First-principles data

## ZnBeWMoN4 in P3m1
HSE06 results
theoretical bandgap: 0.70 eV

## Ba2Co2O5 in I4_1/amd
r2SCAN results
theoretical bandgap: 1.03 eV

## BeSiO3 in R-3c
DD-r2SCANH results
theoretical bandgap: 10.03 eV

## Zr6CO8Se2 in P-3m1
HSE06 results
theoretical bandgap: 1.34 eV

## delafossite CuTaN2 in R-3m, no spin
r2SCAN results
theoretical bandgap: 0.75 eV
measured: CuTaN2 (delafossite, R-3m): band gap 1.5 eV (powder, diffuse reflectance)

## LaAgSb2O5 in P21/c
r2SCAN+rVV10 results
theoretical bandgap: 0.00 eV

## MgAl2TeSe3 in R3m
HSE06 results
theoretical bandgap: 1.98 eV

## CoPd7Ga4 in Pm
LDA results
theoretical bandgap: 0.00 eV

## CuNiF7 in P-1
r2SCAN results
theoretical bandgap: 0.31 eV

## Cu2Mn3GaO8 in P43212
HSE06 results
theoretical bandgap: 1.32 eV

## Hf6AlP2 in Ibam
r2SCAN+rVV10 results
theoretical bandgap: 0.00 eV

## Cr3Nb2WO12 in I4_1md
r2SCAN+U results
theoretical bandgap: 1.36 eV

## Mo2SiO5 in R32
r2SCAN results
theoretical bandgap: 0.14 eV

## Ta3Mo2C3 in I4/mmm, no spin
r2SCAN results
theoretical bandgap: 0.00 eV

## Cu3Ge2Sb5 in I-43m
r2SCAN+rVV10 results
theoretical bandgap: 0.00 eV

## Th4Pt3AuCdBi in Pm
HSE06 results
theoretical bandgap: 0.00 eV

## Rb2TeI6 in Fm-3m
r2SCAN+rVV10 results
theoretical bandgap: 1.39 eV
measured: Rb2TeI6 (P4/mnc): optical gap 1.46 eV (300 K, diffuse reflectance)

## CaTcO3 in R-3c
HSE06 results
theoretical bandgap: 2.68 eV

## CuFe2SnC2O4F12 in C2/c
HSE06 results
theoretical bandgap: 4.54 eV

## quartz-type BPO4 in P3121
HSE06 results
theoretical bandgap: 9.35 eV

## NaZnAsO4 in P6_3
HSE06 results
theoretical bandgap: 4.98 eV

## Mo2Se5 in C2/m
r2SCAN+rVV10 results
theoretical bandgap: 0.00 eV

## CuFeSe2 in P1
HSE06 results
theoretical bandgap: 1.13 eV

## Cs3Au3Bi2 in R-3m
HSE06 results
theoretical bandgap: 1.63 eV

## InAlHfO5 in P-1
r2SCAN+rVV10 results
theoretical bandgap: 3.87 eV

## Hg2SnS4 in P-42m
G0W0 with spin-orbit coupling results
theoretical bandgap: 1.77 eV

## InVO4 in P2_1/c
r2SCAN results
theoretical bandgap: 2.36 eV

## SrLuAgTe3 in Cmcm
an optimally tuned hybrid with spin-orbit coupling results
theoretical bandgap: 1.52 eV

## Si2ON2 in Cmc2_1
r2SCANh results
theoretical bandgap: 6.44 eV

## Ba3B2 in I4/mmm
r2SCAN results
theoretical bandgap: 0.00 eV

## ZnGe(NH3)2(NH)S2 in R3
HSE06 results
theoretical bandgap: 3.08 eV

## wurtzite-derived Mg2SbN3 in Cmc21
HSE06 results
theoretical bandgap: 2.70 eV